perovskite cadmium metastannate was studied in PBEsol, where its mass density equals 7.676 g/cm3, its average nearest-neighbour interatomic distance equals 2.102 angstrom, its lattice parameter along the a axis equals 5.587 angstrom, its lattice constant b equals 7.903 angstrom, its cell length c equals 5.469 angstrom and its shortest Sn nearest-neighbor distance equals 2.057 angstrom. When it is measured, the density is 7.615 g/cm³ (perovskite type, X-ray cell volume) and a = 5.575, b = 7.871, c = 5.459 Å (powder, on the paper's own axes). MnNF in Pmn21 (+2% uniaxial strain along [001]) was studied in PBEsol, where its net magnetization equals 0.65 μB per atom. Within PBEsol, PdAuSn2 in P-3m1 is found to have a mean density of states in a window of roughly ±0.2 eV centred on EF of 0.344 states/eV per atom and an average Fermi velocity of 9.722 10⁵ m/s. Ta2Cr3NbC6 in Pmmm (+1.5% [010] uniaxial strain) was studied in LAK, where its calculated band gap equals 0.00 eV. K3Sb2Cl9 in P321 was studied in optB88-vdW, where its me* equals 0.97 mₑ. Ga2AlSbAs2 in P3m1 (-2% [11-20] uniaxial strain) was studied in PBE, where its lattice parameter along the a axis equals 4.183 angstrom, its cell length c equals 10.28 angstrom, its mass density equals 4.736 g/cm3, its average nearest-neighbour interatomic distance equals 2.511 angstrom, its shortest Sb–X distance (X in the first shell) equals 2.611 angstrom and its maximum first-shell bond length around antimony equals 2.681 angstrom. Sr2TiNbO6 in P4/mmm ((110) biaxial strain, ε = -0.8%) was studied in PBEsol, where its lattice strain perpendicular to the (110) planes equals 0.455 %. Within PET-OMat-S (machine-learned potential), SrMg2CaH8 in P-3m1 is found to have an atomic volume of 16.7 Å3/atom.